First-principles data

* AuAg4Sn in C2/m, #12: PBEsol bulk modulus K 113 GPa
* Pb3Ge11 in R3m, #160: r2SCAN mean density of states in a window of roughly ±0.4 eV centred on EF 0.113 states/eV per atom
* wurtzite carborundum, +2.4% uniaxial strain parallel to [1-100]: GFN1-xTB (tight binding) cell volume per atom 11.5 Å³/atom [experiment: unstrained SiC (P63mc): volume 10.34 Å³/atom (diffraction)]
* Ba2LuPO6 in Fm-3m: HSE06 calculated min. direct gap 6.292 eV
* Sr2SiGeO6 in P21: r2SCAN mean electronic dielectric constant ε∞ 2.882, static refractive index n(0) averaged over directions 1.698
* Zr6PtSb2 in P-62m, #189: r2SCAN+SOC mean density of states in a window of roughly ±0.2 eV centred on EF 0.627 states/eV per atom
* SnGe3C2 in Cm, at 2 GPa: HSE06 cell volume per atom 16.0 Å³/atom
* B2NP in R3m: r2SCAN cell volume per atom 8.8 Å³/atom
* VPd7 in I4/mmm, #139, under uniaxial strain of +2% in the [110] direction, other dimensions fixed: r2SCAN mean density of states in a window of roughly ±0.2 eV centred on EF 0.878 states/eV per atom, strain energy 5.260 meV/atom, uniaxial stress (+ tensile, − compressive) 5.576 GPa
* Pb3CdTe4 in Pmmm, #47: PBEsol lowest optical phonon frequency at Γ (imaginary shown as negative) -31.00 cm^-1
* Rb4Al3GaSi2Ge2 in Imm2, #44: PBEsol (remark: doubtful: the gap is so narrow that the bands may be inverted) me* 0.22 mₑ
* Ga4AlPAs4 in R3m, -0.75% biaxial strain in the (0001) plane: PBEsol strain energy 1.313 meV/atom, average in-plane normal stress (+ tensile, − compressive) -1.280 GPa
* Sc3HgGa2 in P4/mmm, #123: PET-OMAD-S (machine-learned potential) (remark: without LO-TO splitting) ω_max(Γ) 219 cm^-1
* PbWF6 in Fm-3m, #225: PET-MAD-S 1.6 (machine-learned potential) (remark: without LO-TO splitting) ω_max(Γ) 601 cm^-1
* InGaB3N5 in Cm: r2SCAN+SOC (remark: doubtful: it includes the strain energy of another functional's geometry) E_form -0.52 eV atom⁻¹
* HfVPt2 in Imma, #74: PBEsol E_form -0.58 eV atom⁻¹